{"formula": "rubidium potassium gallium fluoride RbKGaF5", "sg": "Pmmm", "xc": "DFT-r2SCAN", "low-frequency dielectric constant": 5.8}
{"formula": "copper nitride Cu3N", "sg": "Pm-3m", "case": "biaxial ε∥ = +2.4%, (110) plane", "xc": "MS-B86bl", "calculated Eg [eV]": 0.16, "experiment": "unstrained Cu3N (anti-ReO3, Pm-3m): optical gap 1.92 eV (UV-vis absorption)"}
{"formula": "NbMo2In9 intermetallic", "sg": "Fmmm", "xc": "DFT-HSE06", "total magnetic moment per atom [μB/atom]": 0.16}
{"formula": "GaAsO4", "sg": "I-4", "xc": "DD-r2SCANH", "calculated direct gap Eg,dir [eV]": 8.288}
{"formula": "magnesium lithium vanadium oxide MgLiVO4", "sg": "Cmcm", "case": "pressurized to 2.5 GPa", "xc": "DFT-r2SCAN", "calculated direct gap Eg,dir [eV]": 3.938, "experiment": "MgLiVO4 (Cmcm) at ambient pressure: band gap 3.43 eV (powder, UV-Vis diffuse reflectance)"}
{"formula": "ScHfZnCd intermetallic", "sg": "P4mm", "case": "at the lattice parameters of ScHfZnIn", "xc": "rev-vdW-DF2", "N(E) within ~0.2 eV of EF [states/eV per atom]": 0.829, "mean Fermi velocity ⟨vF⟩ [10⁵ m/s]": 3.096}
{"formula": "magnesium molybdenum chloride MgMoCl6", "sg": "R-3", "xc": "DFT (LDA)", "total magnetic moment per atom [μB/atom]": 0.25}
{"formula": "yttrium hafnium zirconium nitride Y4HfZrN6", "sg": "C2/m", "case": "biaxial ε∥ = -3.6%, (001) plane", "xc": "DFT-HSE06", "volume per atom [Å^3/atom]": 12.7}
{"formula": "TiNbRu4Al2", "sg": "P4/mmm", "xc": "GAM", "calculated Eg [eV]": 0.00}
{"formula": "scandium gallium aluminum nitride ScGaAlN3", "sg": "Imm2", "xc": "DFT-r2SCAN", "enthalpy of formation [eV/atom]": -1.22}
{"formula": "Ba4PbO5", "sg": "I4", "xc": "HISS+SOC", "calculated Eg [eV]": 3.77}
{"formula": "Al5NP3As", "sg": "Imm2", "xc": "DFT-PBEsol", "remark": "doubtful", "low-frequency dielectric constant": 12.4}
{"formula": "yttrium rhodium gallium silicide Y3RhGa3Si2", "sg": "P-62m", "xc": "optB88-vdW", "N(E) within ~0.2 eV of EF [states/eV per atom]": 0.278}
{"formula": "Pt2NiRu5 intermetallic", "sg": "I4/mmm", "case": "at the lattice parameters of Co2NiRu5", "xc": "DFT-PBEsol", "minimum optical phonon frequency ω_min at the Γ point (imaginary modes negative) [cm⁻¹]": 142.6}
{"formula": "TaCu2In", "sg": "Fm-3m", "case": "+3% biaxial strain in the (110) plane", "xc": "vdW-DF3-opt1", "calculated Eg [eV]": 0.00}
{"formula": "CdNbNi2 intermetallic", "sg": "P4/mmm", "case": "at the lattice parameters of CdNbPt2", "xc": "DFT-r2SCAN", "remark": "doubtful", "mean Fermi velocity ⟨vF⟩ [10⁵ m/s]": 3.696}
{"formula": "ZnIn2TiO6", "sg": "R3", "case": "-1.5% uniaxial strain along [0001]", "xc": "DFT-r2SCAN", "a [angstrom]": 5.327, "c lattice constant [angstrom]": 13.99, "density [g/cc]": 6.360, "average distance from each atom to its closest neighbor [angstrom]": 1.971, "shortest Zn nearest-neighbour distance [angstrom]": 1.981, "longest Zn–X distance (X = first-shell neighbor) [angstrom]": 1.981}
{"formula": "AlGa3N2P2", "sg": "P3m1", "xc": "DFT-HSE06", "remark": "doubtful: differences from other cells or methods may come from unequal k-meshes, smearings or other settings; without LO-TO splitting", "highest Γ-point phonon frequency [cm⁻¹]": 667}
{"formula": "PdKNa2Cl5F", "sg": "Cm", "xc": "PBEsol+DMFT", "highest long-lived on-site d-electron moment in the paramagnetic (PM) phase [Bohr magnetons]": 0.585, "max. d-shell μ_inst [Bohr magnetons]": 1.151}
{"formula": "AuGaTe2", "sg": "I-42d", "xc": "BLYP+D4", "volume per atom [Å^3/atom]": 30.3}
{"formula": "hafnium niobium nitride HfNbN2", "sg": "Pmm2", "xc": "PET-MAD-S 1.6 (machine-learned potential)", "volume per atom [Å^3/atom]": 11.3}
{"formula": "Y2AgCu", "sg": "P4/mmm", "xc": "DFT (LDA)", "enthalpy of formation [eV/atom]": -0.27}
{"formula": "ScGeS", "sg": "P4/nmm", "xc": "DFT-PBEsol", "density [g/cc]": 4.714, "average distance from each atom to its closest neighbor [angstrom]": 2.589, "a [angstrom]": 3.581, "c lattice constant [angstrom]": 8.219, "mean distance d_avg of the 9 nearest atoms from the Sc site [angstrom]": 2.807}
{"formula": "lanthanum yttrium oxide LaYO4", "sg": "P1", "case": "biaxial ε∥ = +1.5%, (010) plane", "xc": "DFT-PBEsol", "calculated Eg [eV]": 2.32}